HSE06 run on In2Ga2N3As [R3m, No. 160], (11-20) face, 7.1 Å thick film finished: calculated VBM–CBM gap = 0.99 eV
HISS run on CaYPt4Sn2 [P-6m2, No. 187], (11-20) face, 4.5 Å thick film finished: calculated VBM–CBM gap = 0.00 eV
SG4 run on Ti4IrRh [P4/mmm, No. 123], (101) face, 11.6 Å thick film finished: calculated VBM–CBM gap = 0.00 eV
HSE06 run on LaYSn2 [Pm, No. 6] finished: calculated VBM–CBM gap = 0.00 eV
r²SCAN+SOC run on Nb5Ru6Pt [Immm, No. 71], (001) face, 12.7 Å thick film finished: calculated VBM–CBM gap = 0.00 eV
LDA run on ZrTiN [Pmmn, No. 59] finished: calculated VBM–CBM gap = 0.00 eV
HSE06 run on HoTlS2 [R-3m] (remark: not the ground state; doubtful) finished: calculated VBM–CBM gap = 1.93 eV
HSE06 run on Sn2HgO2Cl2 [C2/m, No. 12] finished: calculated VBM–CBM gap = 2.81 eV
HSE06 run on Hf2CoAu [P2_1/m, No. 11], (010) face, 4.2 Å thick film finished: calculated VBM–CBM gap = 0.00 eV
optPBE-vdW run on Sc2Pt2Ga, film, in (100) orientation,, approximately 8 Å thick, indexed in the ordered unit cell, with Sn on the outermost Ga sites finished: calculated VBM–CBM gap = 0.00 eV
HSE06 run on Ni6CuAgAl4 [I4/mmm, No. 139] finished: calculated VBM–CBM gap = 0.00 eV
HSE06 run on CsMgInAs2 [C2/m, No. 12], (010) face, 4.4 Å thick film finished: calculated VBM–CBM gap = 1.89 eV
HSE06 run on MgCN2 [R-3m] finished: calculated VBM–CBM gap = 5.09 eV
HSE06 run on SrMgSn [Pnma, No. 62], (010) face, 7.3 Å thick film finished: calculated VBM–CBM gap = 0.22 eV
HSEsol run on Zr2Ta3Ge4 [P2_1/c, No. 14], (010) face, 10.4 Å thick film finished: calculated VBM–CBM gap = 0.00 eV
r²SCAN+rVV10 run on Bi2OS2 [C2/m, No. 12], nanosheet, 1L finished: calculated VBM–CBM gap = 2.28 eV [expt.: bulk Bi2OS2 (tetragonal layered, CeOBiS2 type, P4/nmm): band gap = 0.99 eV (powder, diffuse reflectance)]